Computed values

Calculations on indium monosulfide (InS) (I4/mcm) with DFT (PBEsol) yield a lowest zone-centre optic mode frequency (negative when imaginary) of -44.34 cm⁻¹.

Calculations on Fe6PtGa (P4/mmm) with DFT (PBE) yield a net spin moment of 1.84 μB/atom.

With PW91, we obtain for the lead titanium hafnium oxide Pb₂TiHfO₆ (I4mm) (remark: doubtful: it includes the strain energy of another functional's geometry) a formation energy from the elements of -2.42 eV per atom.

With DFT (PBE), we obtain for ordered Ga₀.₇₅Al₀.₂₅As (P3m1) an atomic volume of 23.7 Å³/atom.

Calculations on a freestanding sheet of zirconium tin sulfide ZrSnS₄ (+3% in-plane uniaxial strain perpendicular to the shortest lattice vector, other dimensions fixed) with GLLB-SC yield a computed VBM–CBM gap of 1.10 eV.

Calculations on W3MoSe8 (P-6m2) with rev-vdW-DF2 yield a computed VBM–CBM gap of 0.89 eV.

Calculations on CdZnSeTe (R3m) with DFT-LDA yield an atomic volume of 27.0 Å³/atom.

With DFT (r2SCAN), we obtain for the silver nickel titanium fluoride AgNiTi₂F₁₁ (C2/m) a net spin moment of 0.13 μB/atom.

Calculations on the iron cobalt nickel silicide Fe₂Co₆NiSi₃ (I4/mmm) with vdW-DF-cx yield a D(E) averaged from about 0.4 eV below to about 0.4 eV above E_F of 0.928 states/eV per atom, a degree of spin polarisation around E_F of -45.91 % and a largest on-site spin moment of 2.753 μ_B.

With DFT (PBEsol), we obtain for Sn2PbSiO8 (P2) an atomic volume of 11.2 Å³/atom.

With rVV10, we obtain for Ge₂Au₂Te₅ (P-3m1) (P-3m1 configuration, 0% heteroatomic pairs) a formation energy from the elements of -0.04 eV per atom.

With PET-OMat-S (machine-learned potential), we obtain for MgCuPBr (P4/mmm) a lowest zone-centre optic mode frequency (negative when imaginary) of 50.80 cm⁻¹.

With r2SCAN+D3(BJ), we obtain for the niobium molybdenum selenide NbMo₃Se₈ (Pmm2) an atomic volume of 20.8 Å³/atom.

With SevenNet-l3i5 (machine-learned potential), we obtain for IrAg intermetallic (Cmmm) a lowest zone-centre optic mode frequency (negative when imaginary) of -31.01 cm⁻¹.

With DFT (r2SCAN), we obtain for the iron scandium indium sulfide Fe₂ScIn₃S₈ (R-3m) a D(E) averaged from about 0.4 eV below to about 0.4 eV above E_F of 0.341 states/eV per atom, a degree of spin polarisation around E_F of -99.90 % and a largest on-site spin moment of 3.438 μ_B.

Calculations on Ni₂P₂S₃Se₃ (R3) with r2SCAN+rVV10 yield a largest on-site spin moment of 1.321 μ_B.

Calculations on the zirconium tungsten tantalum carbide ZrWTaC₃ (P3m1) with DFT (PBEsol) yield a D(E) averaged from about 0.2 eV below to about 0.2 eV above E_F of 0.343 states/eV per atom.

With MACE-MPA-0 (machine-learned potential), we obtain for the tin zinc oxide SnZnO₂ (P2₁/m) (remark: doubtful: it includes the strain energy of another functional's geometry) a formation energy from the elements of -1.32 eV per atom.

With DFT (PBE), we obtain for the samarium iron germanide Sm₂Fe₃Ge₅ (Ibam) a formation energy from the elements of -0.47 eV per atom.

With DFT (r2SCAN), we obtain for LuBa2Cu3O6 (P4/mmm) (+2.4% uniaxial strain along [001]) an a of 3.819 Å, a length of lattice vector c of 12.20 Å, a mass per unit volume of 6.869 g/cc, an average nearest-neighbor distance of 2.070 Å, a shortest bond length from Cu to its first coordination sphere of 1.812 Å and a d_max from Cu to its first coordination shell of 1.916 Å. Experimentally, unstrained LuBa2Cu3O6 (P4/mmm) has a = 3.84, c = 11.841 Å (diffraction).

Calculations on germanium carbide (GeC) (P-6m2) with GFN1-xTB (tight binding) yield a D(E) averaged from about 0.2 eV below to about 0.2 eV above E_F of 0.519 states/eV per atom, an avg. Fermi velocity v_F of 6.729 10⁵ m/s and an energy difference ΔE with respect to the Cm phase of 1094 meV per atom.

With DFT-LDA, we obtain for L12 Ni3Fe (Pm-3m) a D(E) averaged from about 0.2 eV below to about 0.2 eV above E_F of 0.772 states/eV per atom, an avg. Fermi velocity v_F of 3.073 10⁵ m/s, a degree of spin polarisation around E_F of -59.95 % and a largest on-site spin moment of 2.704 μ_B. When Ni3Fe (Pm-3m) is measured, the ordered moment is 3.1 μB (single crystal, for Fe, 300 K, atomically ordered, neutron scattering).

With PBE+D3(BJ), we obtain for WMo2TiSe8 (P-6m2) a formation energy from the elements of -0.72 eV per atom.

Calculations on ordered Mg₀.₅Zn₀.₅O (R-3m) (fixed MgMnO₂ cell) with DFT (PBE) yield a lowest zone-centre optic mode frequency (negative when imaginary) of 121.3 cm⁻¹.